compound  space group  functional  volume [Å³/atom]  measured
triclinic SbSiSe4  P-1  r2SCAN+rVV10  30.3  -
Ca4SnO5  P2/m  DFT-r2SCAN  14.7  -
trigonal strontium germanide (Sr6Ge)  P-31m  DFT-r2SCAN  52.3  -
triclinic AlSi2Bi  P1  r2SCAN+rVV10  23.4  -
triclinic zinc tungsten oxide (Zn2WO5)  P-1  DFT-r2SCAN  12.9  -
Ga2Ge7  R-3m  DFT-r2SCAN  22.5  -
tetragonal yttrium iron rhodium germanide (YFeRhGe2)  P4/nmm  DFT-r2SCAN  17.2  -
HgBe4Se5  I-4  r2SCAN+rVV10  18.9  -
TiMo2Mn2Ru4Zn2Sb  I4/mmm  DFT-r2SCAN  14.4  -
hexagonal scandium molybdenum nitride (Sc2MoN4)  P6_3/mmc  DFT-r2SCAN  10.7  -
monoclinic gallium oxide (Ga4O5)  Cm  DFT-r2SCAN  11.4  -
scheelite-type barium molybdate  I4_1/a  DFT-r2SCAN  16.8  volume 16.67 Å³/atom (298 K, diffraction)
monoclinic zirconium titanium nitride (Zr3TiN5)  C2/m  DFT-r2SCAN  11.6  -
FeS  Pnma  r2SCAN+rVV10  18.6  FeS (P-62c): volume 15.09 Å³/atom (diffraction)
orthorhombic V4SiAs4  Pmmn  r2SCAN+rVV10  14.6  -
triclinic ruthenium iridium oxide (RuIrO3)  P-1  DFT-r2SCAN  11.0  -